Computed values

cubic Mg3Cu2Be (Fd-3m), (311) surface plane by DFT-r2SCAN -> surface energy 1.33 J/m2
hexagonal CsTbS2 (P6_3/mmc), (10-12) surface plane by r2SCAN+rVV10 -> surface energy 0.63 J/m2
EuYRh6B4 (Pmmm) by DFT-r2SCAN -> formation energy -0.71 eV/atom
tetragonal Cu4Ga3AlTe8 (P-4) by DFT-HSE06 -> theoretical band gap with spin-orbit coupling 1.26 eV; vs observed: CuAl0.25Ga0.75Te2 (alloy, I-42d): band gap 1.34 eV (nanostructure)
orthorhombic Li2MgCdTe2Br2 (Pmc2_1), (120) surface plane by DFT-r2SCAN -> surface energy 0.23 J/m2
Y2ZnSe4 spinel by DFT-HSE06 -> theoretical least direct gap 1.08 eV, theoretical band gap with spin-orbit coupling 0.93 eV
triclinic CuZn14Al9V8N32 (P1), lithium dopant on a zinc site (Li_Zn) by the study of a defect (r2SCAN, against HSE06's band edges, with one trapped carrier's self-interaction removed) -> defect's formation energy in mid-gap, under the growth that favours it 0.47 eV
orthorhombic NaSrHO (Amm2) by DFT-r2SCAN -> bulk modulus 51 GPa
tetragonal Cr4ReB3 (I4/mcm) by DFT-r2SCAN -> volume 9.9 Å³/atom
tetragonal CsLaIr4Si4 (P4/nmm) by DFT-r2SCAN -> net magnetic moment 0.00 μB/atom
Y2Ni9B (P6/mmm) by DFT-r2SCAN -> volume 12.7 Å³/atom
rhombohedral KYTe2 (R-3m), (10-17) surface plane by DFT-r2SCAN -> surface energy 0.35 J/m2
triclinic CdZn3In2Al2As4S4 (P1), (100) surface plane by DFT-r2SCAN -> surface energy 0.42 J/m2
monoclinic Cu2HgSnSeS3 (Cm) by DFT-r2SCAN -> formation energy -0.37 eV/atom
triclinic FeAl10Mo9O30 (P1) by r2SCAN+U -> density 4.67 g/cm³, energy above competing phases 93 meV/atom
rhombohedral As2Te2Se (R-3m) by DFT-r2SCAN -> distance from the electrons' edge to the other spin's 0.00 eV, electrons' distance to the next band at their edge 0.28 eV, holes' least distance to the next band, among the states near their edge 0.42 eV, hole mass in the lightest direction 0.26 mₑ, hole mass in the heaviest direction 0.27 mₑ, distance from the holes' edge to the other spin's 0.00 eV